1. cubic barium fluoride: revPBE+D3 bulk modulus B 51 GPa [lab value: bulk modulus 56.9 GPa (fluorite, ultrasonics)]
2. C15 ZrCo2 (Fd-3m): PBE+D3 mean atomic volume 13.2 Å^3/atom [lab value: volume 13.89 Å³/atom (diffraction)]
3. Ba2ZnWO6 (Fm-3m): revPBE mean atomic volume 14.1 Å^3/atom [lab value: volume 13.37 Å³/atom (diffraction)]
4. antifluorite dipotassium sulfide, on the r2SCAN+rVV10 structure: an optimally tuned hybrid calculated band gap 4.88 eV
5. PdCrO2 (R-3m): BLYP unit-cell edge length a 2.985 Å, c-axis lattice parameter 18.476 Å [lab value: a = 2.923, c = 18.093 Å (delafossite, 300 K, hexagonal setting, synchrotron X-ray powder diffraction)]
6. hafnium nickel tin half-Heusler: r2SCAN+D3 bulk modulus B 143 GPa
7. ScNi2 (Fd-3m): revTPSS Sc spin magnetic moment m_s 0.00 μB, Ni spin magnetic moment m_s 0.00 μB
8. rhombohedral nickel subsulphide: DFT (PBEsol) unit-cell edge length a 5.633 Å, c-axis lattice parameter 7.005 Å [lab value: a = 5.746, c = 7.134 Å (heazelwoodite, rhombohedral)]